crystal; symmetry; system; observed; theory; remark; theoretical band gap [eV]
SnHfO3; R3m; started as R3m; -; r2SCAN meta-GGA; -; 3.19
ordered In0.5Al0.5N; R-3m; P = 3 GPa; In0.5Al0.5N (alloy, wurtzite, P63mc): optical gap 2.56 eV (film, sputtered on sapphire, degenerate n-type 10^20-10^21 cm-3, Burstein-Moss shifted); r²SCAN0; -; 4.33
Li3PTe4; P-43m; -; -; HSE06 hybrid DFT; -; 1.83
AgAuCuNbTe4; P222; -; -; DFT (PBEsol); -; 0.76
BaTe; P63/mmc; -; -; DD-r²SCANH; -; 2.45
CuGeSiP3; Cm; -; -; HSE06 hybrid DFT; doubtful; 0.39
CuLa2LiO2S2; P-4m2; under biaxial strain of -1.6% in the (100) plane; -; HISS; -; 3.73
Os2CaAs2; I4/mmm; -; -; WC; -; 0.00
Ru2LaSiGeN; I4mm; -; -; DFT (PBEsol); -; 0.00
TaPtIn; F-43m; -; -; WC; -; 0.99
r-boron nitride; R3m; under biaxial strain of +2% in the (0001) plane; unstrained BN (3-layer polytype, R3m): optical gap 5.95 eV (8 K, micro-photoluminescence); DD-RSH-CAM; -; 6.30
CuRu2Co; P4/mmm; -; -; DFT (PBEsol); -; 0.00
OsZrSi; P-62m; -; OsZrSi (Pnma): band gap 0 eV (a metal, no gap); HISS; -; 0.00
Cu2NiAl; Pmm2; -; -; HSE06 hybrid DFT; -; 0.00
PbVO2; R-3m; uniaxially strained by +2% along [11-20]; -; BEEF-vdW; -; 0.00
NiV5; P2/m; under biaxial strain of +1.5% in the (001) plane; -; optB86b-vdW; -; 0.00
AgYPd2; P4/mmm; -; -; HSEsol; -; 0.00
Sr2Ca2IBr7; Cm; -; -; DFT-LDA; -; 3.85
ordered Sc0.25Ga0.5Al0.25N; P2/m; fixed ScIn2AlN4 cell; -; HSE06 hybrid DFT; -; 1.88
Ca2PbSnO6; P21/c; -; -; HSE06 hybrid DFT; -; 2.80
ordered MoSSe0.5Te0.5; Cm; -; -; HSE06+D3(BJ); -; 0.91
VCu3S3Se; R3m; -; -; evGW0@r²SCAN; -; 2.33
ordered Mg0.2Zn0.8Se; I-4m2; fixed MgZn4S5 cell; -; DFT-LDA; -; 2.09
GaRh3CaGe; P-6m2; -; -; DFT-LDA; -; 0.00